Simulation summary

FePtAl2 [P4/mmm] by DFT-r2SCAN (remark: without LO-TO splitting) → ω_max(Γ) 462 1/cm
NiPdGe2O8 [Imm2] by PET-MAD-S 1.6 (machine-learned potential) (remark: without LO-TO splitting) → ω_max(Γ) 815 1/cm
CrCo5 [P4/mmm] by MACE-MPA-0 (machine-learned potential) (remark: without LO-TO splitting) → ω_max(Γ) 226 1/cm
Mg3CuO4 [Cmmm] by DFT-PBEsol (remark: without LO-TO splitting) → ω_max(Γ) 549 1/cm
Nb7Ir [R-3m] by SevenNet-l3i5 (machine-learned potential) (remark: without LO-TO splitting) → ω_max(Γ) 219 1/cm
ZrTaTi2Si4 [Pmmm] by PET-OMat-S (machine-learned potential) (remark: without LO-TO splitting) → ω_max(Γ) 377 1/cm
Sn6S5 [C2/m] by PET-OMat-S (machine-learned potential) (remark: without LO-TO splitting) → ω_max(Γ) 217 1/cm
Mg2SnS4 [Fd-3m] by MACE-MPA-0 (machine-learned potential) (remark: without LO-TO splitting) → ω_max(Γ) 334 1/cm [experiment: Mg2SnS4 (Pnma): highest zone-centre phonon 400 cm⁻¹ (Raman)]
FeGa6Ge2 [P-62m] by DFT-r2SCAN (remark: without LO-TO splitting) → ω_max(Γ) 260 1/cm
CdSn2Se3 [Immm] by PET-OMat-S (machine-learned potential) (remark: without LO-TO splitting) → ω_max(Γ) 134 1/cm
B2NP [Pmma] by rev-vdW-DF2 (remark: without LO-TO splitting) → ω_max(Γ) 1232 1/cm
Ni3Cu3Sn2 [Pmmm] by DFT-r2SCAN (remark: without LO-TO splitting) → ω_max(Γ) 234 1/cm
Be4FeSi [F-43m] by BEEF-vdW (remark: without LO-TO splitting) → ω_max(Γ) 943 1/cm
CuAuBiSn2 [P3m1] by PET-OMat-S (machine-learned potential) (remark: without LO-TO splitting) → ω_max(Γ) 165 1/cm
Gd6Cu2ZnAg3 [I4mm] by DFT-PBEsol (remark: without LO-TO splitting) → ω_max(Γ) 128 1/cm
LaLuSb2 [P4/mmm] by PET-OMat-S (machine-learned potential) (remark: without LO-TO splitting) → ω_max(Γ) 161 1/cm
Mg3Al3Si2TaO14 [P321] by DFT-PBEsol (remark: without LO-TO splitting) → ω_max(Γ) 986 1/cm
In4B2P5As [P3m1] by SevenNet-0+D3(BJ) (machine-learned potential) (remark: without LO-TO splitting) → ω_max(Γ) 556 1/cm
SnAu2SbBi2 [Cm] by PET-OMAD-S (machine-learned potential) (remark: doubtful; without LO-TO splitting) → ω_max(Γ) 129 1/cm
Y4SeS2 [R-3m] by DFT (LDA) (remark: without LO-TO splitting) → ω_max(Γ) 323 1/cm
Lu2CN2O2 [P-3m1] by DFT-r2SCAN (remark: without LO-TO splitting) → ω_max(Γ) 2171 1/cm
Ag2CuIn2 [I4mm] by DFT-PBEsol (remark: without LO-TO splitting) → ω_max(Γ) 155 1/cm
CaAg6Ge2 [P4/mmm] by DFT-PBEsol (remark: without LO-TO splitting) → ω_max(Γ) 255 1/cm
Y3TiO [Pm-3m] by SevenNet-l3i5 (machine-learned potential) (remark: without LO-TO splitting) → ω_max(Γ) 297 1/cm